PET-OMat-S (machine-learned potential) gives YGe3 [Cmcm] (at 2 GPa) a volume of 20.5 Å³ per atom.
PET-OMAD-S+D3(BJ) (machine-learned potential) predicts that C<sub>4</sub>HN<sub>5</sub> [P2<sub>1</sub>/c, monoclinic] (+1% uniaxial strain parallel to [100]) has a volume of 12.1 Å³ per atom. In the lab, unstrained C4HN5 (P21/c) shows a volume of 12.72 Å³/atom (200 K, diffraction).
DFT (PBEsol) gives Ti<sub>2</sub>Cr<sub>2</sub>AlC<sub>3</sub> [P6<sub>3</sub>/mmc, hexagonal] a volume of 10.5 Å³ per atom.
r2SCAN meta-GGA predicts that HgZn<sub>5</sub>S<sub>4</sub>Te<sub>2</sub> [R3, rhombohedral] has a formation energy of -0.71 eV per atom.
r2SCAN meta-GGA predicts that NpSn<sub>3</sub> [Pm-3m, cubic] (+4.5% isotropic strain within the (001) plane) has a density of states within about 0.4 eV of the Fermi level of 0.784 states/eV per atom, a largest spin moment on one atom of 3.980 μB, an energy relative to the unstrained cell of 21.92 meV/atom and a mean in-plane stress, positive in tension of 2.819 GPa. When unstrained NpSn3 (AuCu3 type, Pm-3m) is measured, the ordered moment is 0.3 μB (for Np, Mössbauer resonance).
PBEsol+D3(BJ) predicts that simple cubic antimony has a bulk modulus of 70 GPa. Experiment gives Sb (R-3m) a bulk modulus of 42 GPa (298 K).
PBEsol+DMFT predicts that VCrPt<sub>6</sub> [P-6m2, hexagonal] has a largest lasting moment of a d shell in the paramagnet of 3.514 μB and a largest instantaneous moment of a d shell of 3.767 μB.
MS-B86bl gives RuIr3 [Pm-3m] (on the lattice of FeIr3) a calculated band gap of 0.00 eV.
r2SCAN meta-GGA gives TaZrCN [R-3m, rhombohedral] a density of 10.57 g/cm³, a mean distance to the nearest neighbour of 2.244 Å, a lattice constant a of 3.204 Å, a lattice constant c of 31.60 Å and a mean distance from the Zr site to its 6 nearest neighbours of 2.307 Å.
DFT-LDA predicts that Se<sub>2</sub>S [P2<sub>1</sub>, monoclinic] (at 8 GPa) has a volume of 19.7 Å³ per atom.
r2SCAN meta-GGA gives In<sub>2</sub>SnGeGa<sub>2</sub>Se<sub>6</sub> [Amm2, orthorhombic] (+0.75% isotropic strain within the (001) plane) a density of states within about 0.4 eV of the Fermi level of 0.359 states/eV per atom, an energy relative to the unstrained cell of 0.907 meV/atom and a mean in-plane stress, positive in tension of 0.696 GPa.
vdW-DF2 predicts that Sc<sub>4</sub>IrCoPt<sub>2</sub> [R-3m, rhombohedral] (cell parameters taken from Sc<sub>4</sub>IrCoNi<sub>2</sub>) has a density of states within about 0.2 eV of the Fermi level of 0.627 states/eV per atom, a spin polarisation near the Fermi level of -7.13 % and a largest spin moment on one atom of 0.490 μB.